When LaMg2NbN4 (space group P3121) is calculated with DFT-r2SCAN, the volume is 14.7 A^3/atom.

We ran DFT-r2SCAN on cubic LaH2 and found that its volume is 15.2 A^3/atom. In experiments on LaH2 (Fm-3m), the volume is 15.00 Å³/atom (diffraction).

We ran r²SCAN+rVV10 on trigonal MgCd4Ge2Te4Se3 (space group P3m1) and found that its volume is 29.3 A^3/atom.

When Y2Zr6O15 (space group Amm2) is calculated with DFT-r2SCAN, the volume is 12.0 A^3/atom.